Calculated properties

Task: estimate the PBE result for orthorhombic In3 Pd5 [Pbam, no. 55] ((010) in-plane biaxial strain of -1%).
Answer: volume 17.1 Å³ per atom
Measurements on unstrained In3 Pd5 (Pbam) find a volume of 16.35 Å³/atom (diffraction).